DFT results

According to r2SCAN, Co₃NiB₄ in No. 25 has a V/N of 7.7 Å^3/atom.
At the r2SCAN+rVV10 level, Y₂Pd₃Te₃ in No. 9 shows a calculated bandgap energy of 0.71 eV.
At the PBE level, TaSe2 in Imm2 shows a volumetric mass density of 8.62 g/cm3, a formation energy ΔE_cp relative to the most competing phases of 222 meV per atom, a cohesive energy per atom of 5.06 eV/atom and a density of states at the Fermi level of 0.45 per eV per atom. In experiments on TaSe2 (2H, P63/mmc), the density is 8.66 g/cm³.
According to r2SCAN, ScCrP in No. 129 has a volumetric mass density of 4.53 g/cm3, a formation energy ΔE_cp relative to the most competing phases of 117 meV per atom, a cohesive energy per atom of 4.64 eV/atom and a density of states at the Fermi level of 0.43 per eV per atom.
According to HSEsol, Na₂TeBr₆ in No. 162 has a net magnetization of 0.00 μB per atom.
According to PBE, LaEuCoAl6 in F-43m has a V/N of 19.5 Å^3/atom.
According to PBE, Li₆BaSnO₆ in No. 166 has an E_f of -1.96 eV/atom.
According to PBE, NaNbO₂ in No. 194 has an E_f of -2.22 eV/atom.
At the r2SCAN+D4 level, GeTe in No. 62 shows an E_f of -0.02 eV/atom. In the lab, GeTe (R3m) shows a formation enthalpy of -49.6 kJ/mol (at 298 K).
At the PBEsol level, Co5B2P in I4/mcm shows a volumetric mass density of 8.16 g/cm3 and a density of states at the Fermi level of 0.93 per eV per atom.
At the r2SCAN+D4 level, SBrCl₃ in No. 217 shows an E_f of -0.22 eV/atom.
According to r2SCAN+rVV10, CoO₂ in No. 62 has a max. atomic moment of 0.60 μB, a magnetisation μ_0M of 0.00 T, a modulus of the electron spin polarization P(E_F) of 0.0 % and an energy gain of the FM state over the most stable alternative spin configuration of -17 meV per magnetic atom.